1. Mg₂Cd₂HgTe₅ in #160, -1.2% biaxial strain in the (0001) plane: r2SCAN (remark: without LO-TO splitting) ω_max(Γ) 277 1/cm
2. AlSiSe in #166: rVV10 (remark: without LO-TO splitting) ω_max(Γ) 481 1/cm
3. SrPd₅ in #191: PET-OMAD-S (machine-learned potential) (remark: without LO-TO splitting) ω_max(Γ) 254 1/cm
4. NaSrInF₆ in #149, at 2.5 GPa: PBEsol (remark: without LO-TO splitting) ω_max(Γ) 502 1/cm
5. AgMn₂GaSe₄ in #121: PET-OMat-S+D3(BJ) (machine-learned potential) (remark: not the ground state; without LO-TO splitting) ω_max(Γ) 242 1/cm
6. Ga₃NAs₂ in #156: LDA (remark: without LO-TO splitting) ω_max(Γ) 578 1/cm
7. SrHgSn in P63mc, +2% uniaxial strain along [0001], other dimensions held: r2SCAN (remark: without LO-TO splitting) ω_max(Γ) 132 1/cm
8. TiO₂ in #31, on the lattice of HfO2: r2SCAN (remark: without LO-TO splitting) ω_max(Γ) 614 1/cm [lab value: unstrained TiO2 (rutile, P42/mnm): highest zone-centre phonon = 826 cm⁻¹ (Raman-active B2g mode)]
9. ordered Mg₀.₇₅Hg₀.₂₅Se in #215: LDA (remark: without LO-TO splitting) ω_max(Γ) 302 1/cm
10. MgMoSe₄ in #13: r2SCAN (remark: without LO-TO splitting) ω_max(Γ) 278 1/cm
11. BaSrMgMoO₆ in #216: PBEsol (remark: without LO-TO splitting) ω_max(Γ) 802 1/cm
12. BiSeI in #12: r²SCAN+D3(BJ) (remark: without LO-TO splitting) ω_max(Γ) 186 1/cm [lab value: BiSeI (Pnma): highest zone-centre phonon = 181 cm⁻¹ (film, Raman)]
13. BaCoCu₂O₄ in #123: r2SCAN (remark: without LO-TO splitting) ω_max(Γ) 586 1/cm
14. RbGaPH in P63mc, on the lattice of RbAlPH: PBEsol (remark: without LO-TO splitting) ω_max(Γ) 1650 1/cm
15. PtCo3Si4 in R3: PET-OMAD-S (machine-learned potential) (remark: without LO-TO splitting) ω_max(Γ) 404 1/cm
16. RuIrGa₂ in #123: PET-OMAD-S (machine-learned potential) (remark: without LO-TO splitting) ω_max(Γ) 246 1/cm
17. La₄AuGa in #123: PBEsol (remark: without LO-TO splitting) ω_max(Γ) 133 1/cm
18. Cs2SiH6 in Fm-3m: LDA (remark: without LO-TO splitting) ω_max(Γ) 1745 1/cm
19. Hf2ZrS2Se4 in C2/m, -2% biaxial strain in the (001) plane: PET-OMat-S+D3(BJ) (machine-learned potential) (remark: without LO-TO splitting) ω_max(Γ) 314 1/cm
20. BaSr₂CoSi₂O₈ in #164: MACE-MPA-0 (machine-learned potential) (remark: without LO-TO splitting) ω_max(Γ) 959 1/cm
21. Cd₄HgSeTe₄ in #82: r2SCAN (remark: without LO-TO splitting) ω_max(Γ) 171 1/cm
22. WPt2 in I4/mmm: HSE06 (remark: without LO-TO splitting) ω_max(Γ) 184 1/cm
23. GaAlBP₃ in #44: PBEsol+D3(BJ)-ATM (remark: without LO-TO splitting) ω_max(Γ) 654 1/cm
24. SiO₂ in #72: r2SCAN (remark: without LO-TO splitting) ω_max(Γ) 1230 1/cm [lab value: SiO2 (rutile (stishovite), P42/mnm): highest zone-centre phonon = 967 cm⁻¹ (Raman scattering)]